Computed values

GaAlN2 (P4/nmm) by CHGNet 0.3.0 (machine-learned potential) (remark: doubtful: it relaxed to a cell whose proportions differ from the given one's by over 8%) → average volume per atom 9.5 Å^3/atom
fluorite CeO2, uniaxial strain ε = -1% along [111] by LAK → average volume per atom 13.8 Å^3/atom [measured: unstrained CeO2 (Fm-3m): volume 13.18 Å³/atom (298 K, diffraction)]
hcp Sc (P63/mmc), -3% uniaxial strain along [0001] by PBEsol → average volume per atom 23.2 Å^3/atom [measured: unstrained Sc (P63/mmc): volume 24.97 Å³/atom (diffraction)]
LiBC (P63/mmc, No. 194), P = 12 GPa by PET-MAD-S 1.6 (machine-learned potential) → average volume per atom 6.9 Å^3/atom
cadmium thiogallate (CdGa2S4) by LDA → average volume per atom 21.3 Å^3/atom [measured: volume 22.37 Å³/atom (diffraction)]
hcp Zn (P63/mmc) by PBEsol → average volume per atom 14.4 Å^3/atom [measured: volume 15.21 Å³/atom (diffraction)]
3R-AgInO2, P = 10 GPa by PBEsol → average volume per atom 13.6 Å^3/atom [measured: AgInO2 (R-3m) at ambient pressure: volume 14.63 Å³/atom (diffraction)]
Ir3Pt (P-6m2, No. 187) by PBE → average volume per atom 14.8 Å^3/atom
NaYSe2 (R-3m) by PBEsol → average volume per atom 25.0 Å^3/atom
MgAgAs-type LuAuSn by LDA → average volume per atom 22.8 Å^3/atom [measured: volume 23.58 Å³/atom (diffraction)]
Mg2ZnO3 (I4/mmm), +2.25% biaxial strain in the (001) plane by PBEsol → average volume per atom 9.8 Å^3/atom
Sr2ZnN2 (I4/mmm, No. 139) by PET-OMAD-S (machine-learned potential) → average volume per atom 18.5 Å^3/atom [measured: volume 19.24 Å³/atom (diffraction)]
ordered Mg0.5Zn0.5 (Pmma, No. 51) by r²SCAN → average volume per atom 17.2 Å^3/atom
B2 ZrRu (Pm-3m), -1.5% biaxial strain in the (001) plane by PBEsol → average volume per atom 16.6 Å^3/atom [measured: unstrained ZrRu (Pm-3m): volume 17.16 Å³/atom (diffraction)]
Y2C (R-3m, No. 166), (0001) in-plane biaxial strain of -3% by PBE → average volume per atom 21.9 Å^3/atom [measured: unstrained Y2C (R-3m): volume 22.71 Å³/atom (diffraction)]
CaMg2As2 (P-3m1, No. 164), (0001) in-plane biaxial strain of +1.5% by PBEsol → average volume per atom 23.4 Å^3/atom [measured: unstrained CaMg2As2 (P-3m1): volume 23.26 Å³/atom (diffraction)]
zinc-blende AlAs (F-43m, No. 216) by revTPSS → average volume per atom 23.0 Å^3/atom [measured: volume 22.67 Å³/atom (diffraction)]
rock-salt RbI (Fm-3m, No. 225) by optB88-vdW → average volume per atom 49.4 Å^3/atom [measured: volume 49.21 Å³/atom (diffraction)]
sulvanite-type Cu3NbS4 by PBEsol → average volume per atom 20.0 Å^3/atom [measured: volume 20.80 Å³/atom (294 K, diffraction)]
LaYSn6 (Fm-3m, No. 225) by LDA → average volume per atom 25.0 Å^3/atom
rock-salt LiI, uniaxial strain ε = +2% along [001] by r²SCAN → average volume per atom 27.7 Å^3/atom [measured: unstrained LiI (Fm-3m): volume 27.00 Å³/atom (diffraction)]
zinc-blende GaP, (001) in-plane biaxial strain of +2.4% by PBEsol → average volume per atom 20.6 Å^3/atom [measured: unstrained GaP (F-43m): volume 20.24 Å³/atom (diffraction)]
2H-AlN, (0001) in-plane biaxial strain of +1% by PBEsol → average volume per atom 10.7 Å^3/atom [measured: unstrained AlN (P63mc): volume 10.43 Å³/atom (diffraction)]
Ru2Cu (P-3m1) by PBE → average volume per atom 13.5 Å^3/atom
L12 ScPt3 (Pm-3m, No. 221) by PET-MAD-S 1.6 (machine-learned potential) → average volume per atom 15.8 Å^3/atom [measured: volume 15.45 Å³/atom (diffraction)]
cubic Li3Sb, P = 1.5 GPa by PBE+D3(BJ) → average volume per atom 15.6 Å^3/atom [measured: Li3Sb (Fm-3m) at ambient pressure: volume 17.64 Å³/atom (diffraction)]
BaPb3Se4 (Pm-3m, No. 221) by PBEsol → average volume per atom 30.2 Å^3/atom
α-Hf, (0001) in-plane biaxial strain of -2% by PET-OMat-S (machine-learned potential) → average volume per atom 21.8 Å^3/atom [measured: unstrained Hf (P63/mmc): volume 22.38 Å³/atom (diffraction)]
metacinnabar (HgS) by LDA → average volume per atom 24.8 Å^3/atom [measured: volume 25.05 Å³/atom (diffraction)]
ordered Ta0.5Nb0.5Al (Fm-3m, No. 225) by PET-OMat-S (machine-learned potential) → average volume per atom 16.8 Å^3/atom
wurtzite GaAs by PET-OMat-S+D3(BJ) (machine-learned potential) → average volume per atom 23.0 Å^3/atom [measured: GaAs (F-43m): volume 22.59 Å³/atom (diffraction)]
cubic perovskite KZnF3 by PBE → average volume per atom 14.0 Å^3/atom [measured: volume 13.29 Å³/atom (diffraction)]